In experiments on LiPd2Sn (Fm-3m), the volume is 15.36 Å³/atom (diffraction). Calculations on LiPd2Sn in Fm-3m with LDA yield a V/N of 14.9 Å³/atom.
With rev-vdW-DF2, we obtain for ordered Ga0.5Al0.5N in R3m (+1.6% biaxial strain parallel to (0001), zero out-of-plane strain) an orientationally averaged effective hole mass (harmonic average) of 0.472 mₑ, a strain energy of 8.147 meV atom⁻¹ and a direction-averaged in-plane stress σ_ip (positive for tension) of 7.251 GPa.
With LDA, we obtain for rock-salt lithium chloride in Fm-3m (+3% biaxial strain parallel to (110), zero out-of-plane strain) a strain energy of 8.254 meV atom⁻¹ and a direction-averaged in-plane stress σ_ip (positive for tension) of 2.671 GPa.
With GGA-PBEsol, we obtain for LaRuSi3 (lanthanum ruthenium silicide) in I4mm a ρ_ph(300 K) in the ab plane of 27.28 uOhm cm, a 300 K lattice-scattering resistivity along c of 17.74 uOhm cm and a mean free path l_e of conduction electrons at 300 K of 7.883 nm.